As measured, bulk Ba2 Cd2 Cu2 S5 (C2/m) has a band gap of 2.21 eV (UV-vis diffuse reflectance). Within r2SCAN+SOC, a (100) slab of Ba2 Cd2 Cu2 S5 (C2/m) (19.9 Å thin film) is found to have a theoretical smallest direct gap of 1.440 eV.
Y incorporated on the Zr sublattice (Y_Zr) in In2 Ni3 Pd1 Zr2 (P-4m2) (1/8 substitution) was studied in r2SCAN+rVV10, where its density of states within about 0.4 eV of the Fermi level equals 0.654 states/eV per atom.
A (110) slab of Al4 Co5 Fe1 (P4/mmm) (4.0 Å thin film) was studied in DFT (PBEsol), where its mean distance to the nearest neighbour equals 2.415 Å, its distance between the film's outermost nuclei equals 2.447 Å and its shortest distance between two atoms equals 2.317 Å.
Within DFT (r2SCAN), a (10-11) slab of Bi2 O6 Zn1 (P-31m) (9.7 Å thin film) is found to have a surface energy of 0.71 J/m2.